DFT results

Q: What does HSEsol give for yttrium dialuminide [Fd-3m, #227]?
A: The mean atomic volume is 20 A^3/atom.

In the lab, ZrC (Fm-3m) shows a = 4.694 Å.
Q: What does r2SCAN0 give for rock-salt ZrC [Fm-3m]?
A: The lattice constant a is 4.698 Å.

Q: What does revPBE give for K2Zn(CN)4 [Fd-3m]?
A: The elastic stiffness c33 is 20.9 GPa, the elastic stiffness c44 is 4.3 GPa and the elastic stiffness c66 is 4.3 GPa.

Q: What does r²SCAN give for cubic scandium fluoride?
A: The calculated smallest valence-to-conduction band separation at the same k-point is 7.50 eV.

Q: What does rev-vdW-DF2 give for corundum-type chromia (remark: in its own antiferromagnetic order)?
A: The net spin moment is 0.0 μB per atom.

In experiments on Li2ZrO3 (C2/c), the smallest direct gap is 5.5 eV (powder, UV-vis diffuse reflectance).
Q: What does B3LYP give for m-lithium zirconate?
A: The calculated smallest valence-to-conduction band separation at the same k-point is 5.92 eV.

Experimentally, EuO (Fm-3m) has a saturation moment per atom of 3.5 μB (NaCl type, 0 K).
Q: What does r2SCAN+D4 give for rock-salt europium monoxide?
A: The net spin moment is 3.5 μB per atom.

Task: estimate the BEEF-vdW result for MnP-type iridium monosilicide.
Answer: net spin moment 0.0 μB per atom

Task: estimate the revPBE+D3 result for barium tetratitanate [Pmmn, #59].
Answer: high-frequency dielectric constant ε_∞ 5.65

Q: What does vdW-DF-cx give for Na2IrO3 [C2/m]?
A: The mean atomic volume is 11 A^3/atom.

In experiments on NiCr2O4 (Fd-3m), the formation enthalpy is -1375.7 kJ/mol (cubic, 298 K).
Task: estimate the vdW-DF2 result for NiCr2O4 [Fd-3m].
Answer: formation energy -1.9 eV atom⁻¹

In the lab, Ta3N5 (Cmcm) shows a volume of 12.82 Å³/atom (diffraction).
Task: estimate the r2SCAN-L result for Ta3N5 [Cmcm].
Answer: mean atomic volume 13 A^3/atom

Task: estimate the BLYP result for Heusler Ru2MnGa [Fm-3m].
Answer: m_spin(Mn) 2.64 μB

Measurements on Ba2 Cu1 O6 Te1 (I4/m) find a volume of 13.50 Å³/atom (diffraction).
Q: What does MS2 give for Ba2 Cu1 O6 Te1 [C2/m, #12]?
A: The mean atomic volume is 14 A^3/atom.

When Na2Ti3O7 (P21/m) is measured, the optical gap is 3.7 eV (pristine, undoped, UV-vis diffuse reflectance).
Q: What does an optimally tuned hybrid give for sodium trititanate [P2_1/m, #11] (on the r2SCAN structure)?
A: The calculated smallest valence-to-conduction band separation at the same k-point is 5.61 eV.

Task: estimate the vdW-DF2 result for Cu2 Y1 [Imma, #74].
Answer: bulk modulus 71 GPa

Experiment gives PbHfO3 (Pbam) a band gap of 3.4 eV (perovskite, optical measurement).
Q: What does vdW-DF-cx give for lead hafnate [Pbam, #55]?
A: The calculated bandgap energy is 2.6 eV.

Experimentally, Ag2 Rb1 S4 Sb1 (P3221) has a = 6.63, c = 16.7 Å (crystal structure determination).
Q: What does HSE give for Ag2 Rb1 S4 Sb1 [P3_221, #154]?
A: The lattice constant a is 6.698 Å and the unit-cell edge length c is 16.912 Å.

Task: estimate the GGA-PBE result for calcite-type iron borate.
Answer: highest zone-centre mode frequency (LO/TO splitting included) 1246 1/cm

Measurements on KZnF3 (Pm-3m) find an electronic permittivity of 2.17 (single crystal, infrared reflectivity at room temperature).
Task: estimate the revPBE+D3 result for perovskite potassium zinc fluoride [Pm-3m, #221].
Answer: high-frequency dielectric constant ε_∞ 2.35

In the lab, ZnSnSb2 (I-42d) shows a = 6.284, c = 12.556 Å (295 K, powder XRD).
Q: What does r2SCANh give for chalcopyrite zinc tin antimonide?
A: The lattice constant a is 6.298 Å and the unit-cell edge length c is 12.636 Å.

In experiments on Co2TiAl (Fm-3m), the formation enthalpy is -220 kJ/mol (powder, 298 K, high-temperature direct synthesis calorimetry).
Task: estimate the GGA-PBE result for Heusler Co2TiAl [Fm-3m, #225].
Answer: formation energy -0.6 eV atom⁻¹

As measured, NiSi (Pnma) has a = 5.18, b = 3.34, c = 5.62 Å (diffraction, on the paper's own axes).
Task: estimate the rev-vdW-DF2 result for B31 nickel monosilicide.
Answer: lattice constant a 5.168 Å, b lattice parameter 3.356 Å and unit-cell edge length c 5.592 Å

Task: estimate the r²SCAN result for CrC6O6 [Pnma].
Answer: cohesive energy E_coh 5.84 eV atom⁻¹

Measurements on MgFe2O4 (alloy, Fd-3m) find a bulk modulus of 176.3 GPa (ultrasonics at 300 MPa).
Task: estimate the LDA result for magnesium ferrite [Imma, #74].
Answer: bulk modulus 175 GPa

Q: What does PBE0 give for orthorhombic bismuth sulfide (remark: the highest of several in any direction)?
A: The ω_LO(Γ) is 318 1/cm.

Q: What does HSEsol give for Lu1 Ni1 [Pnma, #62]?
A: The mean atomic volume is 18 A^3/atom.

Experiment gives FeTiO3 (R-3) an ordered moment of 4 μB (ilmenite, for Fe).
Task: estimate the rev-vdW-DF2 result for ilmenite iron(II) titanate [R-3, #148].
Answer: m_spin(Fe) 3.35 μB

In the lab, SnNb2O6 (C2/c) shows an optical gap of 2.3 eV (powder, diffuse reflectance).
Task: estimate the r2SCAN+D4 result for foordite tin niobate.
Answer: calculated bandgap energy 1.9 eV

Task: estimate the optB86b-vdW result for Al1 Ge1 Na1 [P4/nmm, #129].
Answer: longitudinal sound speed 4.64 km s⁻¹, transverse sound velocity 2.66 km s⁻¹ and θ_D 317 K

Measurements on Au1 Ge1 Y1 (P63mc) find a volume of 20.52 Å³/atom (diffraction).
Q: What does rVV10 give for Au1 Ge1 Y1 [P6_3mc, #186]?
A: The mean atomic volume is 22 A^3/atom.

As measured, Pb2 Pd1 (I4/mcm) has a = 6.849, c = 5.833 Å (CuAl2 type, X-ray diffraction).
Q: What does BLYP give for Pb2 Pd1 [I4/mcm, #140]?
A: The lattice constant a is 7.183 Å and the unit-cell edge length c is 6.155 Å.